Calculated properties

Task: estimate the PBEsol result for trigonal NbMoN$_2$ (P$\bar{3}$1m, no. 162).
Answer: formation energy -0.91 eV/atom

Task: estimate the PBEsol result for tetragonal LaTi$_2$Ga$_4$ (I4/mmm, no. 139).
Answer: formation energy -0.53 eV/atom

Q: What does r2SCAN give for monoclinic Sr$_4$Ir$_2$Cd$_3$In (Cm, no. 8)?
A: The formation energy is -0.35 eV/atom.

Task: estimate the PET-MAD-S 1.6 (machine-learned potential) result for tetragonal PtAl$_4$Ge (P4/mmm, no. 123).
Answer: formation energy -0.52 eV/atom

Task: estimate the vdW-DF3-opt1 result for BaPt3 (R-3m) (remark: doubtful: it includes the strain energy of another functional's geometry).
Answer: formation energy -0.59 eV/atom

Task: estimate the r²SCAN+SOC result for hexagonal ScAuIn (P$\bar{6}$2m, no. 189) (remark: doubtful: it includes the strain energy of another functional's geometry).
Answer: formation energy -0.78 eV/atom

Task: estimate the LDA result for cubic YRhPdIn (F$\bar{4}$3m, no. 216) (remark: doubtful: it includes the strain energy of another functional's geometry).
Answer: formation energy -0.77 eV/atom

Q: What does PET-MAD-S 1.6 (machine-learned potential) give for Pt4Pd4Bi (I4/mmm)?
A: The formation energy is -0.13 eV/atom.

Task: estimate the HSE06 result for Ni5Ge (Cmme) (remark: doubtful: it includes the strain energy of another functional's geometry).
Answer: formation energy -0.18 eV/atom

Task: estimate the LDA result for B2 OsAl.
Answer: formation energy -0.39 eV/atom
When it is measured, the formation enthalpy is -77 kJ/mol (powder, direct synthesis calorimetry).

Q: What does r²SCAN+rVV10 give for a 2D sheet of rhombohedral tantalum(IV) telluride (R3m, no. 160) (number of layers: 1) (remark: doubtful: it includes the strain energy of another functional's geometry)?
A: The formation energy is -0.30 eV/atom.

Task: estimate the r2SCAN result for CrWCN (P3m1) (remark: doubtful: it includes the strain energy of another functional's geometry).
Answer: formation energy -0.24 eV/atom

Task: estimate the HSE06 result for rhombohedral SrNiCu$_2$ (R$\bar{3}$m, no. 166) (remark: doubtful: it includes the strain energy of another functional's geometry).
Answer: formation energy 0.01 eV/atom

Task: estimate the vdW-DF-C09 result for tetragonal Cu$_2$P (P4/nmm, no. 129) (remark: doubtful: it includes the strain energy of another functional's geometry).
Answer: formation energy 0.02 eV/atom

Q: What does HSE06 give for CoTeMoO6 (P21212) (remark: not the ground state; doubtful: it includes the strain energy of another functional's geometry)?
A: The formation energy is -1.54 eV/atom.

Task: estimate the rev-vdW-DF2 result for trigonal Al$_4$SeS$_3$Cl$_4$ (P3m1, no. 156).
Answer: formation energy -1.38 eV/atom